{"compound": "parawollastonite (CaSiO3)", "space_group": "#14", "method": "r²SCAN", "formation energy [eV per atom]": -3.3, "lab value": "CaSiO3 (phase not stated): formation enthalpy = -1634.9 kJ/mol, or -3.3889 eV/atom (single crystal, 298 K)"}
{"compound": "hexagonal YZnGe", "space_group": "#194", "system": "(10-14)-oriented surface", "method": "r²SCAN", "work function [eV]": 4.0}
{"compound": "PrFeO3", "space_group": "Pnma", "method": "r2SCAN+U", "remark": "4f levels left out", "calculated least direct gap [eV]": 2.71, "lab value": "smallest direct gap = 2.08 eV (powder, diffuse reflectance)"}
{"compound": "rhombohedral CuCrS2", "space_group": "#160", "method": "r²SCAN", "mean voltage with Li down to 0.05 V [V]": 1.33, "capacity for Li down to 0.05 V [mAh/g]": 671, "change of volume with Li down to 0.05 V [%]": 91}
{"compound": "La3YO6", "space_group": "Cm", "method": "r²SCAN", "shear modulus [GPa]": 48, "Young's modulus [GPa]": 129}
{"compound": "rhombohedral Cu3ScSe3", "space_group": "#148", "method": "r²SCAN", "mass that the first step gives off as Se [%]": 16.7}
{"compound": "α-cristobalite SiO2", "method": "derived from r2SCAN and from diffusion Monte Carlo on cohesion (with LDA's fixed nodes)", "cohesive energy per volume by diffusion Monte Carlo [eV/Å³]": 0.453}
{"compound": "Co2HfGa", "space_group": "Fm-3m", "method": "r²SCAN", "bulk modulus [GPa]": 164}
{"compound": "R-MnO2", "method": "r²SCAN", "calculated band gap [eV]": 1.4, "lab value": "MnO2 (β): band gap = 0.26 eV (thermal gap from intrinsic conduction, intrinsic conductivity vs temperature)"}
{"compound": "cubic Cs2KSbBr6", "space_group": "#225", "method": "HSE06", "calculated least direct gap [eV]": 3.60}
{"compound": "CuAlSeS", "space_group": "I212121", "method": "AFQMC on cohesion (against r2SCAN)", "correction by AFQMC to the cohesive energy [eV per atom]": 0.03}
{"compound": "triclinic Ba2P2TeO9", "space_group": "#2", "method": "diffusion Monte Carlo on cohesion (with LDA's fixed nodes)", "cohesive energy by diffusion Monte Carlo [eV per atom]": 5.23}